At the PBE level, an atomically thin sheet of Ga2SeS (remark: doubtful) shows a VBM depth below vacuum of 5.97 eV.

At the PET-MAD-S 1.6 (machine-learned potential) level, Ge substituting for P in In4NP2Sb [P-4m2] (1 in 8) shows a ΔE_sub of 1.24 eV.

According to MACE-MPA-0 (machine-learned potential), Pb4SnSe5 [I4/mmm] has a min. optical phonon freq. at Γ (imag. as negative) of -55.53 1/cm.

According to r2SCAN, a neutral oxygen monovacancy (V(O)) (site 1 of 4) in hafnium zirconate [No. 7] (24-atom simulation cell, with respect to the elemental phases) has an E_f of 6.86 eV.

At the MACE-MPA-0 (machine-learned potential) level, a phosphorus dopant on a silicon site (P(Si)) (site 1 of 3) in SnSiC2 [No. 156] (1/9 substitution) shows a ΔE_sub of 1.36 eV.

At the PBE level, WTi3C4 [No. 166] shows a length of lattice vector a of 3.066 Å and a unit cell dimension c of 30.18 Å.

According to PET-OMAD-S (machine-learned potential), NbWSi4 [No. 12] has a Voigt–Reuss–Hill shear modulus of 137.7 GPa and a Young's modulus (Voigt–Reuss–Hill average) of 330.9 GPa.

At the PBE level, the (100) surface of TiNbGe2Si2 [C2] (6.5 Å film) shows a density of states within about 0.2 eV of the Fermi energy of 0.568 states/eV per atom.

At the PBEsol level, the (001) facet of IrPd2NiGe2 [No. 115] (film thickness 12.7 Å) shows an E_surf of 1.41 J m-2.

At the PET-OMAD-S (machine-learned potential) level, the (110) surface of B2 KCl [Pm-3m] (13.2 Å film) shows an E_surf of 0.20 J m-2. As measured, KCl (Fm-3m) has a mean surface energy of 0.11 J/m² (298 K).

At the PBEsol level, a neutral zirconium monovacancy (V(Zr)) in PbZr3O4F6 [No. 225] (28-atom supercell) shows a mean outward displacement of first-shell atoms from the defect site of 0.143 Å and a largest atomic shift in the host crystal of 0.747 Å.

According to PBEsol, the (11-20) surface of Ti2C [R-3m] (6.1 Å film) has a density of states within about 0.2 eV of the Fermi energy of 1.223 states/eV per atom.

At the PBEsol level, IrNi3GeSi3 [No. 6] shows a length of lattice vector a of 5.237 Å, a lattice constant b of 3.378 Å and a unit cell dimension c of 5.785 Å.

At the Tersoff (force field) level, Si7Ge [P-43m] shows a Voigt–Reuss–Hill shear modulus of 53.00 GPa, a Young's modulus (Voigt–Reuss–Hill average) of 134.0 GPa, a mixing enthalpy (reference states: Ge and Si, both in space group Fd-3m) of 3.062 meV atom⁻¹, a Poisson's ratio from the Hill-averaged bulk and shear moduli of 0.264, a hardness (Vickers, empirical estimate) of 8.002 GPa and a longitudinal wave speed c_L in a polycrystal of 7.759 km s⁻¹.

According to LDA, a neutral Ga vacancy (site 3 of 4) in Ga4Se3S [P3m1] (under -2.4% of biaxial strain in the (0001) plane, 32-atom cell) (remark: doubtful: the moment doesn't fit the electron count, so bands are partly filled on this k-mesh) has a calculated highest occupied to lowest unoccupied eigenvalue gap of 0.000 eV.

According to LDA, the (10-11) facet of metallic silver [No. 166] (film thickness 7.4 Å) has a work function Φ of 4.90 eV. As measured, Ag (Fm-3m) has a work function of 4.26 eV (flagged relatively uncertain, photoemission).

According to PBE, a copper dopant on a magnesium site (Cu(Mg)) (site 2 of 2) in Mg4ZrN4 [No. 215] (1/16 substitution) has a ΔE_sub of 1.81 eV.

At the LDA level, an atomically thin sheet of TiSnSe4 [No. 10] (4-layer slab) shows a density of states within about 0.2 eV of the Fermi energy of 0.310 states/eV per atom.

At the rev-vdW-DF2 level, t-barium tin tetrafluoride shows a calculated band gap of 3.59 eV.

According to r2SCAN, a lithium dopant on a zinc site (Li(Zn)) in Mg3ZnO4 [No. 25] (biaxial strain: +0.75%, strain plane: (010) ({0001} in the hexagonal basis), doping level: 1 in 4) (remark: doubtful) has a total spin magnetic moment of the cell of 0.481 Bohr magnetons and a maximum atom-resolved spin moment of 0.089 Bohr magnetons.

At the optB86b-vdW level, the (11-20) surface of VBGe2 [P3m1] (7.2 Å film) shows a work function Φ of 4.78 eV.

According to SCAN, a neutral lithium monovacancy (V(Li)) in LiIn [No. 221] (32-site supercell, μ_Li at the Li-rich limit) (remark: doubtful: it includes the strain energy of another functional's geometry) has an E_f of 0.98 eV.

At the PBE level, FeSi-type PtGa shows a density of states within about 0.2 eV of the Fermi energy of 0.222 states/eV per atom.

According to r2SCAN+rVV10, the (001) facet of tetragonal beta-bismuth sesquioxide (film thickness 5.5 Å) has an electron affinity (EA) of 3.90 eV.

According to MACE-MPA-0 (machine-learned potential), NiZnInBi [No. 156] has a volume of 20.9 A^3/atom.

At the PBEsol level, a hafnium dopant on a tantalum site (Hf(Ta)) in Ta2WRu [No. 123] (1/16 substitution) shows a ΔE_sub of -0.21 eV.

According to WC, the (100) facet of tetragonal zirconium(IV) oxide (film thickness 7.2 Å) (remark: doubtful: it includes the strain energy of another functional's geometry) has an E_surf of 1.15 J m-2. Experimentally, ZrO2 (tetragonal, P42/nmc) has a mean surface energy of 0.9 J/m² (powder, nanostructure, surface enthalpy, nanocrystalline, area from XRD crystallite size, oxide melt solution calorimetry).

According to MACE-MPA-0 (machine-learned potential), a mercury dopant on a thallium site (Hg(Tl)) in tetragonal thallium indium telluride (1/8 substitution) has a ΔE_sub of 0.85 eV.

According to r2SCAN, lithium metagermanate [No. 36] has a length of lattice vector a of 9.583 Å, a lattice constant b of 5.449 Å and a unit cell dimension c of 4.852 Å. In the lab, Li2GeO3 (Cmc21) shows a = 9.634, b = 5.481, c = 4.843 Å (diffraction, on the paper's own axes).

At the MACE-MPA-0 (machine-learned potential) level, Zn4Si3GeN8 [No. 1] shows a ΔE_f of -0.69 eV per atom.

According to LDA, an atomically thin sheet of Mo2S3Se [No. 12] (1-layer) (remark: doubtful) has a VBM depth below vacuum of 6.07 eV.

According to revPBE, W4Mo [No. 69] has a density of states within about 0.2 eV of the Fermi energy of 0.466 states/eV per atom.